Crystal	Space group	System	experiment	Functional	Remark	Result
V2C	R-3m, no. 166	-	V2C (phase not stated): formation enthalpy -147.5 kJ/mol (298 K)	PET-OMAD-S (machine-learned potential)	-	E_f -0.5 eV/atom
Cu2SnO3	Imm2	-	-	GGA-PBEsol	-	E_f -0.8 eV/atom
PtAl5	I4/mcm	-	-	SG4	-	volume per atom 17 Å³ per atom
GaCu2Mg	P4/mmm, no. 123	-	-	HSE	-	mean density of states in a window of roughly ±0.2 eV centred on EF 0.233 states/eV per atom; mean carrier speed at the Fermi energy 11.82 10⁵ m/s; polycrystalline shear modulus in the Voigt-Reuss-Hill approximation 38.49 GPa; Hill-averaged Young's modulus 100.4 GPa; second-order elastic constant C11 162.2 GPa; second-order elastic constant C12 25.40 GPa
Zn2NiAg	P4/mmm, no. 123	same cell size and shape as RhNiZn2	-	r²SCAN	-	magnetization M 0.0 μB per atom
Cr2Cu2SrBaAs4	C222, no. 21	-	-	r²SCAN	-	D_calc 5.880 g/cm^3; average nearest-neighbor distance ⟨dNN⟩ 2.657 Å; lattice constant a 5.789 Å; lattice parameter b 12.73 Å; c 5.791 Å; average distance between Ba and its 20 nearest neighbours 3.697 Å
FeAgO2	I-42d, no. 122	-	-	HISS	-	magnetization M 0.0 μB per atom
Ga3Ir3TiHf2Mg3	Imm2, no. 44	(001) biaxial strain, ε = +2.4%	-	HISS	-	calculated E_gap 1.6 eV
Mg2Sb2SeS3I2	Cm	-	-	r²SCAN	-	volume per atom 26 Å³ per atom
Mo2WS5Te	P3m1, no. 156	(0001) biaxial strain, ε = -0.5%	-	GFN1-xTB (tight binding)	doubtful: it relaxed to a cell whose proportions differ from the given one's by over 8%; without LO-TO splitting	top zone-centre optical mode 450 cm-1
ScKS2	P-3m1, no. 164	-	-	PET-MAD-S 1.6+D3(BJ) (machine-learned potential)	-	E_f -2.1 eV/atom
SnZrRa2O6	Fm-3m, no. 225	-	-	LAK	-	volume per atom 15 Å³ per atom
InBa2O3F	P4/nmm, no. 129	ε_biax = +2% in the (001) plane, all other strains zero	unstrained InBa2O3F (P4/nmm): band gap 4.28 eV (powder, diffuse reflectance)	evGW@r2SCAN	-	calculated E_gap 4.0 eV
Fe3CaSr2Si6	C2/m, no. 12	-	-	r²SCAN	-	calculated E_gap 0.0 eV
NaBiS2	R-3m	on the lattice of NaDyS2	-	MACE-MPA-0 (machine-learned potential)	-	lowest zone-center optical phonon frequency (negative if imaginary) 102.1 cm-1
Ta2CB	P-6m2	-	-	r²SCAN	-	E_f -0.4 eV/atom
hexagonal YSi2	-	-	-	DFT-LDA	-	mean density of states in a window of roughly ±0.2 eV centred on EF 0.568 states/eV per atom; mean carrier speed at the Fermi energy 7.073 10⁵ m/s
Ta2CoAl3	R-3m	-	-	DFT-LDA	-	volume per atom 14 Å³ per atom
AuKCs3Cl3	P4/mmm, no. 123	-	-	MACE-MPA-0 (machine-learned potential)	-	polycrystalline shear wave velocity 1.304 km/s; Debye temperature derived from elastic moduli 124.3 K
Ru3Nb2Hf	P4/mmm, no. 123	-	-	r²SCAN	-	mean density of states in a window of roughly ±0.2 eV centred on EF 1.099 states/eV per atom
RuGe	Pnma, no. 62	-	RuGe (B20 cubic, P213): band gap 0.15 eV (ceramic, electrical resistivity)	WC	-	calculated E_gap 0.0 eV
w-BN	P63mc, no. 186	ε_[11-20] = -4.5%, uniaxial	unstrained BN (hexagonal, P63/mmc): band gap 6.4 eV (approximate)	QSGW	-	calculated E_gap 6.8 eV
InCdCrF6	P312, no. 149	-	-	r²SCAN	-	D_calc 4.230 g/cm^3; average nearest-neighbor distance ⟨dNN⟩ 2.045 Å; lattice constant a 5.622 Å; mean distance between the chromium site and the 6 closest atoms 1.919 Å
Au2LaSrP2	P-3m1, no. 164	ε_[11-20] = -2.4%, uniaxial	-	PET-OMAD-S (machine-learned potential)	-	lowest zone-center optical phonon frequency (negative if imaginary) 64.52 cm-1